Computed values

With r2SCAN+U, we obtain for CoVO4 (No. 12) (at a temperature of 600 K) a frequency below which heat is carried in 100 nm grains (50%) of 135 cm-1 and a frequency below which heat is carried in 100 nm grains (90%) of 381 cm-1.
Calculations on BaInGeF (No. 129) with r2SCAN+rVV10 (remark: without LO-TO splitting) yield a highest zone-center phonon frequency of 242 cm⁻¹.
Calculations on Ag2Mo3Te3O16 (No. 5) with r²SCAN yield a nearest neighbours (Mo–O) of 1.71 Å, a nearest neighbours (Te–O) of 1.86 Å and a nearest neighbours (Ag–O) of 2.27 Å.
Calculations on Mn5B6 (No. 65) with r²SCAN yield a highest phonon frequency of 899 cm-1, a mean phonon frequency of 447 cm-1, a Debye temperature of the mean phonon frequency of 857 K, a widest phonon gap of 90 cm-1, a zero point energy of 83.1 meV/atom and an isochoric specific heat at 298 K of 0.552 J/(g K).
With r²SCAN, we obtain for Ca5Ge2N6 (No. 15) an electron Frohlich coupling of 1.41, an electron polaron binding of 74 meV, an electron polaron mass of 0.42 m_e, a hole Frohlich coupling of 3.60, a hole polaron binding of 196 meV and a mean longitudinal polar phonon of 51 meV.
With HSE06 with spin–orbit coupling, we obtain for holes in NaCuZrS3 (No. 63) a Seebeck coefficient at 900 K (doping 1e+18 per cm³) of 657 μV/K, a Seebeck coefficient at 900 K (doping 1e+19 per cm³) of 461 μV/K, a Seebeck coefficient at 900 K (doping 1e+20 per cm³) of 266 μV/K and a Seebeck coefficient at 900 K (doping 1e+21 per cm³) of 104 μV/K.
Calculations on HgCdTeS (R3m) with r2SCAN+rVV10 yield a states at Fermi level with spin-orbit coupling of 0.00 per eV per atom.
Calculations on Sr2SnVO6 (No. 14) with r2SCAN+U (remark: without LO-TO splitting) yield a highest zone-center phonon frequency of 797 cm⁻¹.
Calculations on holes in Na2CdSnS4 (No. 82) with r2SCAN with spin–orbit coupling yield a Seebeck coefficient at 300 K (doping 1e+18 per cm³) of 491 μV/K, a Seebeck coefficient at 300 K (doping 1e+19 per cm³) of 298 μV/K, a Seebeck coefficient at 300 K (doping 1e+20 per cm³) of 138 μV/K and a Seebeck coefficient at 300 K (doping 1e+21 per cm³) of 78 μV/K.
Calculations on MnAu4 (I4/m) with r²SCAN yield a highest phonon frequency of 170 cm-1, a mean phonon frequency of 99 cm-1, a Debye temperature of the mean phonon frequency of 190 K, a widest phonon gap of 12 cm-1, a zero point energy of 18.4 meV/atom and an isochoric specific heat at 298 K of 0.145 J/(g K).
Calculations on 2H-MoSe2 (at a temperature of 600 K) with r2SCAN+rVV10 yield a median speed (heat carriers along the worst direction) of 1.1 km/s and a median lifetime (heat carriers along the worst direction) of 30 ps.
Calculations on Sr2ScTaS6 (P21/c) with HSE06 with spin–orbit coupling yield a undoped Seebeck coefficient (best conducting, 900 K) of -548 μV/K, a undoped Seebeck coefficient (second, 900 K) of -444 μV/K and a undoped Seebeck coefficient (third, 900 K) of -272 μV/K.
Calculations on CsTlY2S4 (No. 187) (at a temperature of 600 K) with r2SCAN+rVV10 yield a lattice thermal conductivity within one 100 nm grain (a) of 1.4 W/(m K), a lattice thermal conductivity within one 100 nm grain (b) of 1.4 W/(m K) and a lattice thermal conductivity within one 100 nm grain (c) of 0.42 W/(m K).
In the lab, BaSO4 (Pnma) shows a highest zone-centre phonon of 1167 cm⁻¹ (Raman). With r²SCAN, we obtain for BaSO4 (No. 63) (remark: without LO-TO splitting) a highest zone-center phonon frequency of 1122 cm⁻¹.
With r2SCAN+U, we obtain for CaV2O4 (Fddd) a rms displacement at 298 K (Ca, a) of 0.095 Å, a rms displacement at 298 K (Ca, b) of 0.078 Å, a rms displacement at 298 K (Ca, c) of 0.073 Å, a rms displacement at 298 K (V, a) of 0.071 Å, a rms displacement at 298 K (V, b) of 0.070 Å and a rms displacement at 298 K (V, c) of 0.067 Å.
With HSE06 with spin–orbit coupling, we obtain for filled skutterudite ThRu4P12 a undoped Seebeck coefficient with scattering by density of states (300 K) of 585 μV/K, a undoped Seebeck coefficient with scattering by density of states (600 K) of 279 μV/K and a undoped Seebeck coefficient with scattering by density of states (900 K) of 187 μV/K.
With r2SCAN+rVV10, we obtain for TaCl4F (No. 82) a mean on site force constant (Ta) of 422 N/m, a mean on site force constant (Cl) of 112 N/m and a mean on site force constant (F) of 127 N/m.
With r²SCAN, we obtain for La2WO6 (Pmn21) a nearest neighbours (W–O) of 1.77 Å and a nearest neighbours (La–O) of 2.35 Å.
Calculations on double perovskite La2CoMnO6 (No. 14) (at a temperature of 600 K) with r2SCAN+U yield a lattice thermal conductivity within one 100 nm grain (a) of 2.2 W/(m K), a lattice thermal conductivity within one 100 nm grain (b) of 2.0 W/(m K) and a lattice thermal conductivity within one 100 nm grain (c) of 2.0 W/(m K).
With r2SCAN+U, we obtain for BaMo2(P2O7)2 (No. 15) a mean phonon frequency (Ba) of 79 cm-1, a mean phonon frequency (Mo) of 228 cm-1, a mean phonon frequency (P) of 646 cm-1 and a mean phonon frequency (O) of 521 cm-1.
With r²SCAN, we obtain for orthorhombic perovskite SrHfO3 (No. 62) a highest polar longitudinal frequency of 706 cm-1.
With r²SCAN, we obtain for Lu7YO12 (No. 24) a static dielectric constant of 12.7.
With r2SCAN+U and HSE06, we obtain for MnScO3 (P63cm) (remark: signs depend on the cell's orientation) a piezoelectric strain coefficient (d15) of 3.1 pC/N, a piezoelectric strain coefficient (d31) of 0.5 pC/N and a piezoelectric strain coefficient (d33) of -0.4 pC/N.
Calculations on B20 PdGa with r²SCAN yield a rms displacement along one axis at 298 K (Pd) of 0.079 Å and a rms displacement along one axis at 298 K (Ga) of 0.086 Å.